DFT results

formula  symmetry  system  method  remark  result  measured
HfZr2Ag3  I4/mmm  -  PET-OMAD-S (machine-learned potential)  -  bulk elastic modulus 109 GPa  -
trigonal Ga8Se5S3  P3m1, No. 156  -  r2SCAN+D3(BJ)  -  volume 23 A^3/atom  -
tetragonal LaAu4Al3  P4/mmm, No. 123  -  WC  doubtful: it includes the strain energy of another functional's geometry  formation energy from the elements -0.6 eV atom⁻¹  -
cubic Re3Ir  Pm-3m, No. 221  on the lattice of Mn3Ir  SevenNet-0 (machine-learned potential)  -  G_Hill 133.0 GPa; aggregate Young's modulus Y (VRH) 382.7 GPa; single-crystal elastic constant C11 1109 GPa; single-crystal elastic constant C12 993.9 GPa; single-crystal elastic constant C44 230.1 GPa; ν_VRH 0.438  -
monoclinic Rb4Te3Se  Pm, No. 6  -  HSE06  -  theoretical minimum direct band gap 1.768 eV; harmonic average of the effective mass of holes over crystal directions 0.678 mₑ  -
orthorhombic ZrPtGe  Pnma, No. 62  +0.5% biaxial strain in the (001) plane  r2SCAN  -  density of states within about 0.4 eV of the Fermi energy 0.247 states/eV per atom; total energy per atom referenced to zero strain 0.747 meV/atom; mean in-plane stress σ_∥ (positive = tensile) 1.520 GPa  -
cubic Mn2GaS4  Fd-3m, No. 227  -  r2SCAN  not the ground state  single-crystal elastic constant C44 46.03 GPa; largest local spin magnetic moment μ_spin 4.213 μB; ν_VRH 0.326; v_L (polycrystal) 5.806 km/s; transverse sound velocity v_t of the polycrystalline aggregate 2.949 km/s; θ_D^el 368.6 K  -
MgHg3Se4  R3m  -  PBEsol  -  volume 28 A^3/atom  -
Nb2Re2S7Te  Pm  -  r2SCAN+D3(BJ)  -  formation energy from the elements -1.0 eV atom⁻¹  -
orthorhombic LaSmRh4Si4  Cmmm, No. 65  +1% biaxial strain in the (010) plane  PBEsol+DMFT  -  quasiparticle mass renormalization 1.045  -
Ta2MoS4Se2  P3m1  -  LDA  doubtful: it includes the strain energy of another functional's geometry  formation energy from the elements -1.1 eV atom⁻¹  -
cubic MgPtNiIn  F-43m, No. 216  +1% uniaxial strain along [111]  optB88-vdW  -  volume 16 A^3/atom  -
orthorhombic Mg2In4AlZnSn4  I222, No. 23  -1% biaxial strain in the (010) plane  PET-MAD-S 1.6 (machine-learned potential)  -  total energy per atom referenced to zero strain 0.727 meV/atom; mean in-plane stress σ_∥ (positive = tensile) -0.482 GPa  -
monoclinic Na5NpO6  C2/m, No. 12  +1.5% biaxial strain in the (100) plane  DD-RSH-CAM  -  theoretical minimum direct band gap 5.641 eV  -
beta-TeO2  Pbca  -4.5% biaxial strain in the (001) plane, other dimensions held  rev-vdW-DF2  -  theoretical band gap 1.8 eV  unstrained TeO2 (Pbca): optical gap = 3.7 eV (optical absorption)
hexagonal Hf3Zr3PtSb2  P-62m, No. 189  -  MS-B86bl  -  volume 21 A^3/atom  -